Calculated properties

Task: estimate the GGA-PBEsol result for rhombohedral sodium indate [R-3m, No. 166].
Answer: lattice parameter a 3.245 angstrom, lattice parameter c 16.39 angstrom, crystal density 5.660 g/cm³, mean distance to the closest neighbouring atom 2.267 angstrom and average distance between In and its 6 nearest neighbours 2.210 angstrom
As measured, it has a = 3.235 Å (rhombohedral delafossite, hexagonal setting).

Q: What does GGA-PBEsol give for hexagonal Hg2U [P6/mmm, No. 191]?
A: The lattice parameter a is 5.068 angstrom, the lattice parameter c is 2.950 angstrom, the crystal density is 16.18 g/cm³, the mean distance to the closest neighbouring atom is 2.934 angstrom and the minimum interatomic distance is 2.926 angstrom.
As measured, it has a = 4.99, c = 3.23 Å (C32) and a density of 15.29 g/cm³ (hexagonal).

Q: What does r²SCAN give for Nb2Pt [I4/mcm]?
A: The lattice parameter a is 6.391 angstrom, the lattice parameter c is 5.205 angstrom, the crystal density is 11.90 g/cm³, the mean distance to the closest neighbouring atom is 2.702 angstrom and the minimum interatomic distance is 2.602 angstrom.

Q: What does r²SCAN give for orthorhombic MgHg2O3 [Cmc21, No. 36]?
A: The lattice parameter a is 10.69 angstrom, the unit-cell parameter b is 6.236 angstrom, the lattice parameter c is 5.586 angstrom, the crystal density is 8.445 g/cm³, the mean distance to the closest neighbouring atom is 2.055 angstrom and the average distance between Hg and its 4 nearest neighbours is 2.284 angstrom.

Q: What does GGA-PBEsol give for CaCoRuP2 [F222]?
A: The lattice parameter a is 5.466 angstrom, the unit-cell parameter b is 5.469 angstrom, the lattice parameter c is 9.779 angstrom, the crystal density is 5.954 g/cm³, the mean distance to the closest neighbouring atom is 2.422 angstrom and the average distance between Co and its 4 nearest neighbours is 2.276 angstrom.

Q: What does HSE give for Ag substituting for Pd in K2PdF3Cl [Amm2] (1 in 4)?
A: The lattice parameter a is 3.635 angstrom, the unit-cell parameter b is 9.821 angstrom, the lattice parameter c is 8.207 angstrom, the average nearest-neighbor distance at the 4-coordinate dopant site is 2.149 angstrom and the relative change in volume per atom is 0.716 %.

Task: estimate the r²SCAN result for copper on the nickel site (Cu_Ni) in cubic NiCaRb2F6 [Fm-3m, No. 225] (1 in every 4 substituted).
Answer: lattice parameter a 8.497 angstrom, average nearest-neighbor distance at the 6-coordinate dopant site 2.026 angstrom and relative change in volume per atom 0.184 %

Task: estimate the r²SCAN result for tetragonal Ag3Y2La [P4/mmm, No. 123].
Answer: lattice parameter a 3.661 angstrom, lattice parameter c 11.20 angstrom, crystal density 7.084 g/cm³, mean distance to the closest neighbouring atom 3.145 angstrom and average distance between Ag and its 13 nearest neighbours 3.357 angstrom

Q: What does r²SCAN give for carbon on the nitrogen site (C_N) (next to 6 Sc) in cubic Sc3ZrN4 [Pm-3m, No. 221] (1 in every 16 substituted)?
A: The lattice parameter a is 4.535 angstrom, the average nearest-neighbor distance at the 6-coordinate dopant site is 2.263 angstrom and the relative change in volume per atom is 0.688 %.

Q: What does GGA-PBEsol give for tin on the tantalum site (Sn_Ta) in fergusonite gadolinium tantalate [C2/c, No. 15] (1 in every 4 substituted)?
A: The lattice parameter a is 7.052 angstrom, the unit-cell parameter b is 10.99 angstrom, the lattice parameter c is 5.102 angstrom, the average nearest-neighbor distance at the 4-coordinate dopant site is 2.006 angstrom and the relative change in volume per atom is 0.684 %.

Task: estimate the HSE06+D3 result for trigonal magnesium iodide [P3m1, No. 156].
Answer: lattice parameter a 4.152 angstrom, lattice parameter c 21.25 angstrom, crystal density 4.366 g/cm³, mean distance to the closest neighbouring atom 2.915 angstrom and mean interlayer spacing ⟨d⟩ 7.084 angstrom
Experimentally, MgI2 (hexagonal, P-3m1) has a density of 4.43 g/cm³.

Task: estimate the r²SCAN result for trigonal WNbHfC3 [P3m1, No. 156].
Answer: lattice parameter a 3.175 angstrom and lattice parameter c 7.753 angstrom

Task: estimate the r²SCAN result for zinc on the nickel site (Zn_Ni) (site 3 of 5) in tetragonal BiSn3Ni12 [P4/mmm, No. 123] (2.08% Zn doping).
Answer: lattice parameter a 3.728 angstrom, lattice parameter c 14.79 angstrom, average nearest-neighbor distance at the 12-coordinate dopant site 2.632 angstrom and relative change in volume per atom 0.496 %

Task: estimate the HSE result for Se substituting for S in RbTlS [P3m1] (1 in 9).
Answer: lattice parameter a 4.391 angstrom, lattice parameter c 6.393 angstrom, average nearest-neighbor distance at the 6-coordinate dopant site 3.211 angstrom and relative change in volume per atom 0.487 %

Task: estimate the r²SCAN result for zinc on the aluminum site (Zn_Al) (site 4 of 4) in rhombohedral Al4Ga4P7As [R3m, No. 160] (1 in every 12 substituted).
Answer: lattice parameter a 3.880 angstrom, lattice parameter c 76.11 angstrom, average nearest-neighbor distance at the 4-coordinate dopant site 2.369 angstrom and relative change in volume per atom -0.151 %

Task: estimate the r²SCAN result for Ta2Nb6AsP7 [Amm2].
Answer: lattice parameter a 3.349 angstrom and unit-cell parameter b 6.689 angstrom

Q: What does r²SCAN give for molybdenum on the aluminum site (Mo_Al) (next to 8 Al and 4 Ti) in r-Al2Ti (1 in every 16 substituted)?
A: The lattice parameter a is 3.962 angstrom, the lattice parameter c is 24.05 angstrom, the average nearest-neighbor distance at the 12-coordinate dopant site is 2.780 angstrom and the relative change in volume per atom is 0.159 %.

Q: What does r²SCAN give for Ti substituting for Zr in ZrNiGe2 [P4/nmm] (1 in 8)?
A: The lattice parameter a is 3.790 angstrom, the lattice parameter c is 8.893 angstrom, the average nearest-neighbor distance at the 12-coordinate dopant site is 2.852 angstrom and the relative change in volume per atom is -1.200 %.

Q: What does r²SCAN give for copper on the rhodium site (Cu_Rh) (next to 3 Cr and 9 Rh) in hexagonal Rh3Cr [P-6m2, No. 187] (1 in every 27 substituted)?
A: The lattice parameter a is 2.667 angstrom, the lattice parameter c is 8.515 angstrom, the average nearest-neighbor distance at the 12-coordinate dopant site is 2.642 angstrom and the relative change in volume per atom is -0.360 %.

Q: What does r²SCAN give for Cd5ZnSe5Te [P3]?
A: The lattice parameter a is 7.498 angstrom and the lattice parameter c is 7.072 angstrom.

Q: What does r²SCAN give for tetragonal Bi2SnAu [P4/nmm, No. 129]?
A: The lattice parameter a is 4.000 angstrom and the lattice parameter c is 14.57 angstrom.

Q: What does r²SCAN give for arsenic on the titanium site (As_Ti) in cubic InTi3N [Pm-3m, No. 221] (1 in every 24 substituted)?
A: The lattice parameter a is 4.196 angstrom, the average nearest-neighbor distance at the 2-coordinate dopant site is 2.195 angstrom and the relative change in volume per atom is 1.049 %.

Task: estimate the r²SCAN result for MgHfPt14 [P4/mmm].
Answer: lattice parameter a 5.544 angstrom and lattice parameter c 8.064 angstrom

Q: What does r²SCAN give for Sb substituting for Sn in MgCu2SnSe4 [I-42m] (1 in 4)?
A: The lattice parameter a is 5.807 angstrom, the lattice parameter c is 11.47 angstrom, the average nearest-neighbor distance at the 4-coordinate dopant site is 2.682 angstrom and the relative change in volume per atom is 0.712 %.